According to GLLB-SC, NaSi2N3 (Cmc21) (-0.8% uniaxial strain along [010]) has a calculated smallest direct gap of 7.036 eV. At the DFT (PBEsol) level, CsRbAgInCl$_6$ (F-43m) shows a volume of 28 Å³/atom. At the r2SCAN meta-GGA level, LaTaO$_4$ (lanthanum tantalate) (P-4m2) shows a volume of 13 Å³/atom. Experimentally, LaTaO4 (Cmc21) has a volume of 13.72 Å³/atom (diffraction). According to DFT (PBEsol), MgZnO$_2$ (Pmmn) (-1% biaxial strain in the (010) plane) has a longest distance from Zn to its first shell of neighbours of 2.140 Å and a strain normal to the (010) plane of 0.937 %. According to rev-vdW-DF2, Ge4SSe3 (Pm) has a mean distance from the Ge site to its 3 nearest neighbours of 2.567 Å. According to r2SCAN+D3(BJ), CuAu-ordered Ga$_2$PAs has a bulk modulus of 80 GPa. At the r2SCAN meta-GGA level, BaCrSb$_2$ (I4/mmm) (+1.5% uniaxial strain along [001]) shows a net moment of 0.0 μB/atom. According to optB88-vdW, PtMn (P4/mmm) (remark: not the ground state) has a net moment of 2.2 μB/atom. According to HSE06 hybrid DFT, cubic strontium titanate has a calculated smallest direct gap of 3.637 eV. When it is measured, the smallest direct gap is 3.74 eV (photoelectrolysis quantum efficiency). At the RPBE level, Hg$_2$O (mercury(I) oxide) (Pn-3m) (remark: doubtful) shows a density of states within about 0.2 eV of the Fermi level of 0.446 states/eV per atom. At the MEAM (force field) level, MnCo$_4$Ni$_3$ (P-4m2) (-1% uniaxial strain along [001]) shows a volume of 11 Å³/atom. At the GLLB-SC level, CuCo$_4$AlSe$_8$ (F-43m) (-1.5% uniaxial strain along [111]) (remark: doubtful: the gap is so narrow that the bands may be inverted) shows a hole mass (harmonic mean over directions) of 0.538 m_e.